formula & space group & functional & mean atomic volume [Å³ per atom] & experiment \\
\hline
AuGa₄Te₇ & Pmn2₁ & r²SCAN+rVV10 & 33.5 & - \\
Mo₂MnB₂ & Immm & r2SCAN & 10.6 & - \\
CuAu4Zn2Al & R-3m & r2SCAN & 15.4 & - \\
ScMgZr₆ & Amm2 & r2SCAN & 23.3 & - \\
Rb₄CdCl₆ & R3̄c & r²SCAN+rVV10 & 30.9 & volume 31.61 Å³/atom (diffraction) \\
La₆FeTe₂ & P6̄2m & r²SCAN+rVV10 & 30.8 & - \\
Ag₉Zn₂Al & P4/mmm & r2SCAN & 16.5 & - \\
LiBaDyTe₃ & Cmcm & r²SCAN+rVV10 & 31.8 & - \\
Y₂ScCu₃Ga₄ & P4̄m2 & r2SCAN & 18.1 & - \\
Sr₄AlIrO₈ & P2₁/c & r2SCAN & 14.2 & - \\
Ni₃RhSi₄ & Pm & r2SCAN & 12.4 & - \\
Ho₅Zr₃Ni₁₆As₁₂ & P6̄2m & r2SCAN & 15.0 & - \\